## Fe2AlGe [Pm-3m], neutral helium at an interstitial site, 32-atom cell
DFT-PBEsol results
electronic density of states near the Fermi level (within about 0.4 eV): 0.793 states/eV per atom

## CaBi [P4/mmm]
BEEF-vdW results
electronic density of states near the Fermi level (within about 0.2 eV): 0.410 states/eV per atom
Fermi velocity averaged over the Fermi surface: 10.05 10⁵ m/s

## delafossite AgInO2 [R-3m], scandium replacing indium, 1 in 7
DFT-PBEsol results
computed largest energy gap near the Fermi level: 0.623 eV
computed energy gap between occupied and unoccupied states: 0.623 eV
experimental value: undoped AgInO2 (R-3m): band gap 2.0 eV

## LiCoPO4 [C2/c], neutral cobalt on the lithium site, 42-atom cell
DFT-HSE06 results
remark: doubtful
computed largest energy gap near the Fermi level: 1.406 eV
experimental value: undoped LiCoPO4 (Pnma): optical gap 4.6 eV (powder, main absorption edge in diffuse reflectance)

## TiMo2S6 [Cm], sheet, 1 layer
MS-PBEl results
CBM depth below vacuum: 5.88 eV

## BaIr4Si4 [I4/m], (001) surface plane, 6.1 Å film
DFT (LDA) results
remark: doubtful: it includes the strain energy of another functional's geometry
surface energy σ: 1.96 J/m2

## FeSb2O6, (100) film, about 9 Å thick, with S for the outermost O
DFT-HSE06 results
computed electronic band gap: 0.36 eV

## LiRuO3 [R-3c]
DFT (LDA) results
remark: doubtful: a missing or small moment may come from starting with too little spin, or none
electronic density of states near the Fermi level (within about 0.4 eV): 0.630 states/eV per atom

## Ti5NbCo6 [C2/m]
DFT-r2SCAN results
electronic density of states near the Fermi level (within about 0.4 eV): 0.816 states/eV per atom

## Hf2N2Se [P63/mmc]
MS-PBEl results
me*: 0.42 mₑ

## Ba2V3O9 [P21], germanium replacing oxygen (site 7 of 9), 1 in 18
DFT-r2SCAN results
remark: doubtful
avg. dopant–NN distance: 1.837 Å
relative change in volume per atom: 3.704 %

## ZrNiAuAl, (10-10) film, about 11 Å thick, with Pd for the outermost Au
rev-vdW-DF2 results
workfunction: 4.01 eV